DFT results

Calculations on cubic RbAu in Pm-3m, #221 with r2SCAN+rVV10 yield an isotropic shear modulus μ (Hill approximation) of 10.14 GPa, a Hill-averaged Young's modulus of 25.76 GPa, a c11 of 27.52 GPa, a c12 of 14.33 GPa and a c44 of 13.52 GPa.
With PBE+D2, we obtain for α-MgCl2 in R-3m, #166 (under biaxial strain of +2.4% in the (0001) plane) a min. optical phonon freq. at Γ (imag. as negative) of 146.9 cm^-1.
Calculations on rhombohedral InAlO3 in R3m, #160 with PBE+D3(BJ) yield a volumetric mass density of 5.242 g/cm^3, a mean NN distance of 1.992 Å, an a of 3.155 Å, a c of 20.92 Å and a mean In-site bond distance (CN = 4) of 2.034 Å.
Calculations on cristobalite-type GeO2 in P41212, #92 (under biaxial strain of +1.2% in the (001) plane) with PET-OMat-S (machine-learned potential) yield an atomic volume of 16 Å³ per atom. In experiments on unstrained GeO2 (P42/mnm), the volume is 9.26 Å³/atom (diffraction).
With DFT-PBE, we obtain for tetragonal La4InSnSi4 in P4/m, #83 a density of states N(E) averaged over approximately E_F ± 0.2 eV of 0.454 states/eV per atom.
Calculations on monoclinic MgCd2Cu2HgO6 in Cm, #8 with SevenNet-l3i5 (machine-learned potential) yield an atomic volume of 14 Å³ per atom.
Calculations on MgZnSe2 in P3m1 (+1% uniaxial strain along [1-100], other dimensions held) with DFT-PBE yield a min. optical phonon freq. at Γ (imag. as negative) of 53.26 cm^-1, a mean electronic dielectric constant ε_∞ of 5.885 and a directionally averaged long-wavelength refractive index of 2.426.
Calculations on RuRhNi2Al4 in R-3m with SevenNet-0 (machine-learned potential) yield a c44 of 32.05 GPa, a Poisson's ratio (Hill) of 0.402, a polycrystalline P-wave velocity of 5.767 km s⁻¹, a transverse wave speed c_T in a polycrystalline solid of 2.331 km s⁻¹ and an elastic-constant Debye temperature T_D of 335.5 K.